Computed values

At the RPBE level, rock salt indium nitride [No. 225] shows a bulk modulus of 147 GPa. In experiments on it, the bulk modulus is 163 GPa (rock-salt, high-pressure phase, zero-pressure value, energy-dispersive XRD).
At the DFT (LDA) level, HfN₈TiZr₆ [No. 10] (+3% uniaxial strain along [010]) shows a density of states within about 0.4 eV of the Fermi level of 0.350 states/eV per atom.
According to r2SCAN+D3(BJ), a sheet of Bi2Te3 has an electron affinity of 4.31 eV.
According to DFT-PBEsol, Li4TeO5 [P-1] has a calculated band gap of 2.87 eV.
According to DFT (r2SCAN), As₂NbP₂W [No. 8] (+3% uniaxial strain along [001]) has a calculated band gap of 0.00 eV.
According to PET-OMat-S (machine-learned potential), Mg2Mn2N [P4/mmm] (+0.5% uniaxial strain along [100]) (remark: not the ground state) has a volume of 14.2 Å³/atom.
At the DFT (LDA) level, diamond cubic tin (+1.5% biaxial strain in the (001) plane) (remark: without LO-TO splitting) shows a highest zone-center phonon of 189 cm-1. In the lab, Sn (alpha (diamond cubic), Fd-3m) shows a highest zone-centre phonon of 196.7 cm⁻¹ (film, 300 K, Raman mapping).
At the DFT-PBE level, rock salt vanadium monoxide (remark: not the ground state; doubtful) shows a density of states within about 0.2 eV of the Fermi level of 1.310 states/eV per atom.
According to DFT-PBEsol, LaHg2 [P6/mmm] (-2% biaxial strain in the (0001) plane) has a calculated band gap of 0.00 eV.
At the DFT-PBE level, As₃Nb₅P₃Ta [No. 8] shows a density of states within about 0.4 eV of the Fermi level of 0.282 states/eV per atom.
At the DFT-PBEsol level, LiNaTe [No. 129] shows a hole mass (harmonic mean over directions) of 0.461 m_e.
At the GFN1-xTB (tight binding) level, GeSi₄Sn₃ [No. 3] shows an elastic Debye temperature of 254.8 K.
According to DFT-PBEsol, B1 titanium carbide has a volume of 9.9 Å³/atom. In the lab, it shows a volume of 10.13 Å³/atom (diffraction).
According to DFT-PBEsol, TiAg [P4/nmm] (on the lattice of TiCd) (remark: doubtful) has a mean Fermi velocity of 2.255 10⁵ m/s.
According to PET-OMat-S (machine-learned potential), AuCuPdSn [No. 156] has a volume of 19.2 Å³/atom.
According to DFT-PBE, SnPb4Si [P3m1] (at 1.5 GPa) has a lattice constant a of 4.641 Å, a lattice constant c of 23.53 Å, a density of 7.381 g/cm³, a mean distance to the nearest neighbour of 2.821 Å, a shortest distance from Sn to its first shell of neighbours of 2.764 Å and a longest distance from Sn to its first shell of neighbours of 2.963 Å.
According to r2SCAN+rVV10, hexagonal Ge2Bi2Te5 [P-3m1] (-0.5% biaxial strain in the (0001) plane) has a strain normal to the (0001) plane of 0.523 %.
According to Stillinger-Weber (force field), Zn4SSe2Te [P3m1] (remark: without LO-TO splitting) has a highest zone-center phonon of 424 cm-1.
At the DFT (LDA) level, a two-dimensional (2D) nanosheet of MoS₆W₂ shows an electron affinity of 4.17 eV.
According to WC+SOC, S₃TiY [No. 221] (remark: doubtful) has a density of states within about 0.2 eV of the Fermi level of 0.376 states/eV per atom.
At the DFT-PBEsol level, a two-dimensional (2D) nanosheet of SeTeW (+0.75% biaxial strain in its plane) shows an energy relative to the unstrained cell of 1.304 meV/atom and a mean in-plane stress, positive in tension of 0.957 N/m.
According to PBE+D3(BJ)-ATM, InN₄Sc₃ [No. 187] (+2.25% shear strain between [11-20] and [0001]) has a calculated band gap of 1.29 eV.
According to DFT-PBEsol, AlBNP [No. 160] (+1% biaxial strain in the (0001) plane) has a lowest optical phonon at the zone centre (negative if imaginary) of 194.4 cm⁻¹ and a mean electronic relative permittivity of 7.307.
At the DFT-PBEsol level, full-Heusler Co₂MnSi (on the lattice of Co2MnGa) shows a density of states within about 0.2 eV of the Fermi level of 0.310 states/eV per atom, a mean Fermi velocity of 5.075 10⁵ m/s, a spin polarisation near the Fermi level of 99.02 %, a shear modulus (Hill average) of 105.5 GPa, a Young's modulus (Hill average) of 269.9 GPa and an elastic constant C11 of 297.6 GPa.